Compound & Symmetry & Functional & Remark & Result & experiment \\
\hline
NV defect in diamond (charge state −1, back Si, 2.4% C-13, 4.7% Si-29) with strain components (+1.5, +1.5, 0) in percent & - & our DFT code (PBE, 216 sites) and PyCCE & - & contact coupling a of ¹³C at C1 119 MHz; nuclear memories per centre 0.866; Ramsey time T2* 0.569 µs & - \\
LaSi & Cmcm & r2SCAN meta-GGA & - & formation energy -0.81 eV per atom & LaSi (Pnma): formation enthalpy = -130 kJ/mol (298 K) \\
LuZrTe (101) surface & P4/nmm & r2SCAN+rVV10 & - & surface energy 1.31 J/m² & - \\
CuAl$_7$As$_8$ (331) surface & F-43m & r2SCAN meta-GGA & - & surface energy 0.88 J/m² & - \\
YCuS2 & Pnma & HSE06 hybrid DFT & - & calculated least direct gap 2.74 eV & - \\
calcium magnesium silicide & Pnma & r2SCAN meta-GGA & - & net magnetic moment 0.00 μB per atom & - \\
NV⁻ in 3C-SiC with back Sn+Sn+Sn at (−1.4, +0.6, −1)% strain & - & our DFT code (PBE, 216 sites) & - & zero-field splitting D 1091 MHz; rhombic splitting E 21.8 MHz; contact coupling a of ¹³C at C1 82.8 MHz; dipolar coupling b of ¹³C at C1 20.8 MHz & - \\
cubic rubidium tantalate & - & r2SCAN meta-GGA & - & volume 13.1 Å³ per atom & RbTaO3 (C2/m): volume = 16.53 Å³/atom (diffraction) \\
Al-doped 4H-SiC (10^20.1 cm⁻³) grown at 2100 °C with an anion share of 1 & - & VASP (PBEsol) & - & log10 of the holes per cm³ 19.57; log10 of the compensating charge per cm³ 15.9; supersaturation -0.520 eV & - \\
strontium dibromide & Pnma & r2SCAN+rVV10 & - & formation energy -2.42 eV per atom & SrBr2 (P4/n): formation enthalpy = -717.6 kJ/mol (298 K) \\
700 °C-grown ZnTe + 5% MgTe alloy (anion share 1, Na dopant at 10^17.1 atoms/cm³) & - & VASP (PBEsol with hybrid band edges) & - & log10 of the holes per cm³ 16.93; log10 of the compensating charge per cm³ 16.42 & - \\
InGaSe$_3$ & P-3m1 & optB86b-vdW & - & density 5.39 g/cm³; energy above competing phases 30 meV/atom & - \\
tetragonal tungsten silicide (001) surface & - & r2SCAN meta-GGA & - & surface energy 2.68 J/m² & - \\
2:1 NC:P mixed monolayer on the carbon face of cubic (3C) SiC(111) & - & VASP (PBE) & counted from the hydrogen-terminated face & added surface stress -5.57 N/m & - \\
sodium tetrathiovanadate & P-42$_1$c & r2SCAN meta-GGA & - & net magnetic moment 0.00 μB per atom & - \\
GeAs & I4mm & r2SCAN meta-GGA & - & density 6.01 g/cm³; energy above competing phases 149 meV/atom; cohesive energy 3.29 eV/atom; states at Fermi level 0.24 per eV per atom & density = 6.1 g/cm³ (tetragonal high-pressure phase (distorted NaCl), quenched, X-ray density) \\